crystal; symmetry; case; method; remark; maximum zone-center phonon frequency (no LO-TO splitting) [cm-1]; observed
trigonal RbCaSbI6; P312; +1.5% biaxial strain parallel to (0001); HSE06; without LO-TO splitting; 178; -
trigonal NaLiHgF6; P312; -; HSE06; without LO-TO splitting; 460; -
hexagonal AgAuAl2O4; P-6m2; +1% uniaxial strain parallel to [0001]; PBEsol; without LO-TO splitting; 769; -
Heusler Co2MnGa; Fm-3m; +0.8% uniaxial strain along [110]; PBEsol; without LO-TO splitting; 272; Co2MnGa (Fm-3m): highest zone-centre phonon 260 cm⁻¹ (film, room-temperature infrared reflectance and transmittance)
orthorhombic LiSb3O4Cl2; Amm2; +3% (100) biaxial strain, out-of-plane dimension fixed; MACE-MPA-0 (machine-learned potential); without LO-TO splitting; 548; -
monoclinic LuWO4; P2/c; +1.6% biaxial strain parallel to (010); PBEsol; without LO-TO splitting; 806; -
tetragonal TiGeO4; I41/a; -; SevenNet-0 (machine-learned potential); without LO-TO splitting; 738; -
tetragonal Cu2InAlSe4; I-4; -; PET-OMAD-S (machine-learned potential); without LO-TO splitting; 334; -
CrGe4; Im-3m; -; HISS; without LO-TO splitting; 328; -
tetragonal Rh5Zn; P4/mmm; +1.6% biaxial strain parallel to (001); r2SCAN; without LO-TO splitting; 234; -
tetragonal AgBiOSe; P4/nmm; -3% biaxial strain parallel to (110); r2SCAN; without LO-TO splitting; 440; -
tetragonal lanthanum fluoride selenide; -; -; SOGGA; without LO-TO splitting; 292; -
gray antimony (Sb); -; -0.5% biaxial strain parallel to (11-20); HSE06; without LO-TO splitting; 167; unstrained Sb (rhombohedral beta-antimony, R-3m): highest zone-centre phonon 150.1 cm⁻¹ (Raman microscopy)
In6AlAs6Sb; R3m; -; PBEsol; without LO-TO splitting; 344; -
orthorhombic Ta5Zr; Cmmm; cell parameters taken from Ta5Nb; r2SCAN; without LO-TO splitting; 190; -
tetragonal Nb5Mo3; P4/mmm; +2% biaxial strain parallel to (100); SevenNet-l3i5 (machine-learned potential); without LO-TO splitting; 186; -